First-principles data

Within GGA-PBE, KB2F7 (C2) is found to have a mean atomic volume of 18.5 Å³ per atom. Measurements on Fe2V4O13 (P21/c) find a volume of 14.66 Å³/atom (diffraction). Within r²SCAN+U, Fe2V4O13 (iron tetrapolyvanadate) (P4/mmm) is found to have a mean atomic volume of 22.3 Å³ per atom. Be3K2SiAs4 (C222) was studied in GGA-PBE, where its mean atomic volume equals 20.8 Å³ per atom. Within r²SCAN0, BeTlSiF7 (P3m1) is found to have a mean atomic volume of 14.8 Å³ per atom.